AlGaSSe2 in Cc by DFT (PBEsol) (remark: doubtful: it relaxed to a cell whose proportions differ from the given one's by over 8%) -> longitudinal wave velocity of the polycrystalline aggregate 3.841 km s⁻¹, S-wave velocity of the polycrystalline material 2.264 km s⁻¹, Debye temperature Θ_D from the average sound velocity 260.2 K
Y2Cu4AlGe3 in P-4m2, #115, zinc dopant on an aluminum site (Zn_{Al}), site fraction 1/4 by DFT (r2SCAN) -> a 4.008 Å, c lattice constant 10.33 Å, average of the 4 shortest interatomic distances from the doping site 2.466 Å, ΔV_atom/V_atom -0.062 %
TaW2Mo in Imm2 by MACE-MPA-0 (machine-learned potential) (remark: without LO-TO splitting) -> highest optical phonon frequency at Γ 229 1/cm
Pd7In3 in C2/m, #12 by MACE-MPA-0 (machine-learned potential) -> lowest zone-center optical phonon frequency (negative if imaginary) 56.37 1/cm
Cr2Fe5 in I4/mmm, #139 by PET-OMat-S (machine-learned potential) -> enthalpy of formation 0.04 eV atom⁻¹
Cu6Zn3Sn3S8Se4 in Cm by HISS -> computed max. energy gap near E_F 1.602 eV, computed E_LUMO − E_HOMO 1.602 eV
Zr2Sn3S3Se7 in P1, #1, neutral vacant selenium site (Va_{Se}) (site 4 of 7), pure-element reservoirs, 30-atom supercell by r2SCAN+D3(BJ) -> defect formation enthalpy ΔH_f 1.26 eV
Hf2S in P6_3/mmc, #194, fluorine dopant on a sulfur site (F_{S}), site fraction 1/8 by DFT (r2SCAN) -> density of states N(E) averaged over approximately E_F ± 0.4 eV 0.526 states/eV per atom
Ti3NbGe5Si3 in P2, #3, zinc dopant on a germanium site (Zn_{Ge}) (next to 4 Ge, 1 Nb, 5 Si and 4 Ti), site fraction 1/15 by hybrid DFT (HSE06) -> density of states N(E) averaged over approximately E_F ± 0.4 eV 0.265 states/eV per atom
Ga8TeSe5S2 in P3m1, #156, neutral sulfur-on-gallium antisite (S_{Ga}) (site 7 of 8), 48-atom supercell by BEEF-vdW -> total spin magnetic moment of the cell 0.910 μ_B, maximum local spin moment 0.212 μ_B
Mo4C3 in R3m, #160 by TM (remark: doubtful: the average over energy may be far from the value at the Fermi level itself, and can even change the other way) -> density of states N(E) averaged over approximately E_F ± 0.4 eV 0.568 states/eV per atom
GdAgSi in P-62m, #189 by DFT (PBEsol) -> S-wave velocity of the polycrystalline material 2.593 km s⁻¹, Debye temperature Θ_D from the average sound velocity 317.9 K
AlIn4P3Sb2 in Imm2, #44 by DFT (PBEsol) -> enthalpy of formation -0.17 eV atom⁻¹
SbSeCl in C2/m, #12, 2D slab, 4 layers thick by DFT-LDA -> E_vac − E_CBM 5.19 eV
FeCo2Pt5Ni2 (1 1 0) in P4/mmm, #123, film 5.7 angstroms in thickness by hybrid DFT (HSE06) (remark: doubtful: the cells may be in different spin or electronic states, so their differences needn't come from the stated change) -> density of states N(E) averaged over approximately E_F ± 0.2 eV 0.347 states/eV per atom, spin polarization around the Fermi energy -47.63 %, maximum local spin moment 3.628 μ_B
Ti6AlSn in P-3m1 by DFT (PBEsol) -> computed band gap 0.00 eV
LaNbO4 in P2_1, #4, neutral vacant lanthanum site (Va_{La}), pure-element reservoirs, 24-atom supercell by hybrid DFT (HSE06) -> defect formation enthalpy ΔH_f 14.41 eV
MgCu2SiS2Te2 in Fmm2 by DFT (r2SCAN) -> hole effective mass m_h* harmonically averaged over directions 0.478 m0, G_VRH 26.58 GPa, Hill-averaged Young's modulus 69.74 GPa, ν_VRH 0.312, longitudinal wave velocity of the polycrystalline aggregate 4.619 km s⁻¹, S-wave velocity of the polycrystalline material 2.414 km s⁻¹
HfTaVC2 (11-20) in R3m, #160, film 9.3 angstroms in thickness by DFT (r2SCAN) -> average nearest-neighbor distance 2.069 Å, z_max − z_min of the slab's atomic positions 7.985 Å, closest atom–atom distance 1.950 Å
La3RhNi2Sn3, slab model of the (10-10) surface, thickness: approx. 13 Å, indexing: ordered cell by DFT (r2SCAN) -> electron work function 2.69 eV
CsNa2CuO2 in I4/mmm, #139, neutral vacant sodium site (Va_{Na}), 30-atom supercell by r2SCAN+D4 -> total spin magnetic moment of the cell 1 μ_B, maximum local spin moment 0.099 μ_B
V2MoCr in P4/mmm, (110) surface, 8.4 Å film by hybrid DFT (HSE06) -> density of states N(E) averaged over approximately E_F ± 0.2 eV 0.721 states/eV per atom
γ2-Mn5Al8, lithium dopant on an aluminum site (Li_{Al}) (next to 7 Al and 5 Mn), site fraction 1/16 by MACE-MPA-0 (machine-learned potential) -> ΔE_sub 0.84 eV
RhCoP (1 0 0) in P4/nmm, #129, film 3.5 angstroms in thickness by hybrid DFT (HSE06) (remark: doubtful: it includes the strain energy of another functional's geometry) -> surface energy per unit area 1.49 J/m^2
HgGaSbTe (11-20) in R3m, #160, film 11.1 angstroms in thickness by r2SCAN+D3(BJ) -> computed E_g (direct) 0.921 eV
InGa2N2As in Imm2, #44 by PET-OMat-S (machine-learned potential) -> enthalpy of formation -0.09 eV atom⁻¹
Ba2SiO2S2 (0 1 0) in P2_1/m, #11, film 15.1 angstroms in thickness by HSE12s -> computed E_g (direct) 4.419 eV
BSe in Fmm2, #42, 2D slab, 2 layers thick by DFT-LDA (remark: doubtful: the result may owe much to the strain of another method's geometry) -> E_vac − E_CBM 3.40 eV
Fe3Ga2Ge4 in Cmcm, #63 by optPBE-vdW -> density of states N(E) averaged over approximately E_F ± 0.4 eV 0.549 states/eV per atom, spin polarization around the Fermi energy -6.10 %, maximum local spin moment 0.893 μ_B
Pd7ZnSb2As2 (1 0 0) in I4/mmm, #139, film 8.0 angstroms in thickness by hybrid DFT (HSE06) -> computed band gap 0.00 eV
NiC2N2S2 in C2/m, #12 by r2SCAN+rVV10 -> volume per atom 15.6 A^3/atom; vs measured: volume 15.96 Å³/atom (2 K, diffraction)
Ag5Al in Cm, #8 by DFT (r2SCAN) -> density of states N(E) averaged over approximately E_F ± 0.4 eV 0.246 states/eV per atom